InSn (P63/mmc), +1% biaxial strain in the (11-20) plane, other dimensions held; PBE+D3(BJ) (remark: without LO-TO splitting); highest-frequency Γ mode without LO–TO splitting 119 cm⁻¹
orthorhombic LaYO3 (Pnma); PBE; calculated density 5.922 g/cm³; average distance from each atom to its closest neighbor 2.286 angstrom; lattice parameter a 6.105 angstrom; b lattice parameter 8.586 angstrom; unit-cell parameter c 5.901 angstrom; Y-site bond length averaged over the 6 nearest neighbours 2.277 angstrom; vs observed: a = 5.89, b = 6.086, c = 8.511 Å (orthorhombic perovskite, Pbnm setting, on the paper's own axes)
HfSi3O8 (C2), -0.8% uniaxial strain along [001]; PBE; lattice parameter a 7.544 angstrom; b lattice parameter 7.680 angstrom; unit-cell parameter c 7.543 angstrom; calculated density 2.969 g/cm³; average distance from each atom to its closest neighbor 1.653 angstrom; minimum first-shell distance around Hf 1.937 angstrom
Sc2V2CoCu (P4/mmm); PET-OMat-S (machine-learned potential); formation enthalpy 0.00 eV/atom
Pd3Nb2Se8 (Pbam), at 6 GPa; HSE06@PBE (remark: doubtful: the step to a band edge, which was taken from another method's bands, may not hold here); theoretical Eg (direct) 0.792 eV
TaZrSe4 (P-3m1); PBE+D3(BJ) (remark: doubtful); unit-cell parameter c 25.23 angstrom
Ta3VO8 (P2/m), -1% biaxial strain in the (001) plane; r²SCAN; net spin moment 0.27 μB per atom
Mo3ReS8 (Pmm2); PBE+D3(BJ); cell volume per atom 17.2 Å³ per atom
SrAg2As2 (P4/nmm); PBEsol; bulk elastic modulus 74 GPa
SbNbC2 (R3m); PBE+D3(BJ) (remark: doubtful); static dielectric constant κ 19.0
Hf2CN (Fd-3m); LAK (remark: doubtful: it includes the strain energy of another functional's geometry); formation enthalpy -1.52 eV/atom
Zr3CN2 (P-3m1), +2% biaxial strain in the (0001) plane; rVV10; density of electronic states g(E) within roughly 0.2 eV on either side of the Fermi level 0.320 states/eV per atom; strain energy 14.13 meV/atom; average in-plane stress (tensile positive) 8.779 GPa